Compound & Symmetry & System & Method & Remark & Result & experiment \\
\hline
Sc2Se & I4/mmm & on the lattice of Sc2Te & PBEsol & - & electronic density of states near the Fermi level (within about 0.2 eV) 0.946 states/eV per atom & - \\
SnV4N2Se & P-6m2, hexagonal & - & LDA+U & - & electronic density of states near the Fermi level (within about 0.2 eV) 0.471 states/eV per atom; spin polarisation of the electronic states near the Fermi level 20.21 %; largest atomic spin magnetic moment 0.708 μB & - \\
In2Au2Ca & I4/mmm, tetragonal & - & HSE06 & - & electronic density of states near the Fermi level (within about 0.2 eV) 0.453 states/eV per atom & - \\
RuTi3 & Immm, orthorhombic & - & SCAN+rVV10 & - & electronic density of states near the Fermi level (within about 0.2 eV) 1.015 states/eV per atom; avg. Fermi velocity v_F 2.775 10⁵ m/s & - \\
PtNi & R-3m, rhombohedral & same cell size and shape as RuPt & r²SCAN & - & electronic density of states near the Fermi level (within about 0.2 eV) 1.162 states/eV per atom; avg. Fermi velocity v_F 3.556 10⁵ m/s; spin polarisation of the electronic states near the Fermi level -66.13 %; largest atomic spin magnetic moment 0.974 μB & unstrained Ni0.5Pt0.5 (alloy, Fm-3m): ordered moment = 0.28 μB (for Ni, magnetic diffuse neutron scattering) \\
Pd2HfMg & P4/mmm, tetragonal & - & PBEsol & - & electronic density of states near the Fermi level (within about 0.2 eV) 0.564 states/eV per atom; avg. Fermi velocity v_F 5.874 10⁵ m/s; polycrystalline shear modulus in the Voigt-Reuss-Hill approximation 37.75 GPa; Hill-averaged Young's modulus 101.1 GPa; single-crystal elastic constant C11 133.7 GPa; single-crystal elastic constant C12 99.25 GPa & - \\
Au2Pt & I4/mmm, tetragonal & - & HSE06 & - & electronic density of states near the Fermi level (within about 0.2 eV) 0.308 states/eV per atom; avg. Fermi velocity v_F 11.23 10⁵ m/s & - \\
MoSi2-type Au2Al & I4/mmm & +3% biaxial strain in the (110) plane, other dimensions held & HSE06 & - & electronic density of states near the Fermi level (within about 0.2 eV) 0.209 states/eV per atom; avg. Fermi velocity v_F 13.17 10⁵ m/s; E(ε) − E(0) 25.44 meV atom⁻¹; mean in-plane normal stress in the tension-positive convention 7.532 GPa & - \\
Mo3Ti3Ge2Si & P-62m, hexagonal & +1% uniaxial deformation along [0001] & HSE06 & - & electronic density of states near the Fermi level (within about 0.2 eV) 0.557 states/eV per atom; E(ε) − E(0) 1.029 meV atom⁻¹; applied uniaxial stress (σ > 0 for tension) 2.258 GPa & - \\
Ni2Al3 & Immm, orthorhombic & (100) plane strained biaxially by -2% & BEEF-vdW & - & electronic density of states near the Fermi level (within about 0.2 eV) 0.426 states/eV per atom; E(ε) − E(0) 7.840 meV atom⁻¹; mean in-plane normal stress in the tension-positive convention -4.603 GPa & - \\
Cr3Si & Pm-3n & -3.6% biaxial strain in the (001) plane & HSE06 & - & electronic density of states near the Fermi level (within about 0.2 eV) 0.469 states/eV per atom; E(ε) − E(0) 62.56 meV atom⁻¹; mean in-plane normal stress in the tension-positive convention -27.24 GPa & - \\
Ti4PtLi & P4/mmm & -2.4% biaxial strain in the (110) plane, other dimensions held & r²SCAN & - & electronic density of states near the Fermi level (within about 0.2 eV) 0.523 states/eV per atom; E(ε) − E(0) 11.22 meV atom⁻¹; mean in-plane normal stress in the tension-positive convention -4.797 GPa & - \\
AlNi2Mg & P4/mmm, tetragonal & +2.25% uniaxial deformation along [110] & mBEEF & - & electronic density of states near the Fermi level (within about 0.2 eV) 0.525 states/eV per atom; avg. Fermi velocity v_F 5.092 10⁵ m/s; E(ε) − E(0) 4.128 meV atom⁻¹; applied uniaxial stress (σ > 0 for tension) 4.507 GPa & - \\
CdPd7 & Fm-3m, cubic & +1.2% uniaxial deformation along [110] & r²SCAN & - & electronic density of states near the Fermi level (within about 0.2 eV) 1.359 states/eV per atom; E(ε) − E(0) 0.838 meV atom⁻¹; applied uniaxial stress (σ > 0 for tension) 1.390 GPa & - \\
PtMoNb6 & Pm-3, cubic & - & LDA & - & electronic density of states near the Fermi level (within about 0.2 eV) 1.060 states/eV per atom & - \\
Al2ZnW & I-4m2, tetragonal & (001) plane strained biaxially by -2% & WC+SOC & - & electronic density of states near the Fermi level (within about 0.2 eV) 0.136 states/eV per atom & - \\
CuIrHf & Cmcm, orthorhombic & - & r²SCAN & - & electronic density of states near the Fermi level (within about 0.2 eV) 0.545 states/eV per atom & - \\
AgCu2I4 & P-42m & +1.2% biaxial strain in the (001) plane & HSE06 & doubtful: the k-mesh, or the interpolation on it, may be too coarse & electronic density of states near the Fermi level (within about 0.2 eV) 0.785 states/eV per atom & - \\
In2AgZr & P4/mmm, tetragonal & - & LAK & - & electronic density of states near the Fermi level (within about 0.2 eV) 0.359 states/eV per atom; avg. Fermi velocity v_F 6.232 10⁵ m/s & - \\
AlZnLa & Imm2, orthorhombic & (001) plane strained biaxially by -1% & TM & - & electronic density of states near the Fermi level (within about 0.2 eV) 0.574 states/eV per atom & - \\
Al3Ru4Ge & Pmmm, orthorhombic & - & LAK & - & electronic density of states near the Fermi level (within about 0.2 eV) 0.666 states/eV per atom & - \\
RuNa2Br6 & R-3, rhombohedral & - & OFR2 & - & electronic density of states near the Fermi level (within about 0.2 eV) 0.536 states/eV per atom; spin polarisation of the electronic states near the Fermi level -99.69 %; largest atomic spin magnetic moment 1.421 μB & - \\
CuCdLa2Si2 & P-6m2, hexagonal & - & r²SCAN & - & electronic density of states near the Fermi level (within about 0.2 eV) 0.731 states/eV per atom; unscreened plasma energy averaged over polarisation directions 2.481 eV; in-plane Drude plasma frequency 2.834 eV; ρ × λ (directional average) 22.79 10⁻¹⁶ Ω m²; basal-plane ρλ 18.60 10⁻¹⁶ Ω m²; ρ_0 × λ (∥ c) 41.54 10⁻¹⁶ Ω m² & - \\
InAgAu4 & C2/m, monoclinic & - & PBEsol & - & electronic density of states near the Fermi level (within about 0.2 eV) 0.318 states/eV per atom & - \\
CuTiZr & P4/nmm, tetragonal & - & r2SCAN+SOC & - & electronic density of states near the Fermi level (within about 0.2 eV) 0.621 states/eV per atom & - \\
MoCu3 & P4/mmm & on the lattice of TaCu3 & BEEF-vdW & - & electronic density of states near the Fermi level (within about 0.2 eV) 0.652 states/eV per atom; avg. Fermi velocity v_F 4.322 10⁵ m/s & - \\
SrPt2GeAl & I-4m2 & - & HSE03 & - & electronic density of states near the Fermi level (within about 0.2 eV) 0.431 states/eV per atom; polycrystalline shear modulus in the Voigt-Reuss-Hill approximation 27.69 GPa; Hill-averaged Young's modulus 75.74 GPa; single-crystal elastic constant C11 132.2 GPa; single-crystal elastic constant C12 64.86 GPa; single-crystal elastic constant C13 84.64 GPa & - \\
LaLiAuAg & R3m & - & HSE06 & - & electronic density of states near the Fermi level (within about 0.2 eV) 0.730 states/eV per atom; avg. Fermi velocity v_F 3.252 10⁵ m/s & - \\
V3Ta3CN2 & P3m1, trigonal & - & r2SCAN+SOC & - & electronic density of states near the Fermi level (within about 0.2 eV) 0.502 states/eV per atom & - \\
Mn2Fe2PdPt & P2/m & on the lattice of Mn2Fe2PdNi & vdW-DF-cx & - & electronic density of states near the Fermi level (within about 0.2 eV) 1.037 states/eV per atom; spin polarisation of the electronic states near the Fermi level 0.43 %; largest atomic spin magnetic moment 3.133 μB & - \\
NiMo & Pmma, orthorhombic & same cell size and shape as MoRh & LDA & - & electronic density of states near the Fermi level (within about 0.2 eV) 1.020 states/eV per atom & - \\
HfTi3Zr4N2 & Fmmm & - & rev-vdW-DF2 & - & electronic density of states near the Fermi level (within about 0.2 eV) 0.964 states/eV per atom & - \\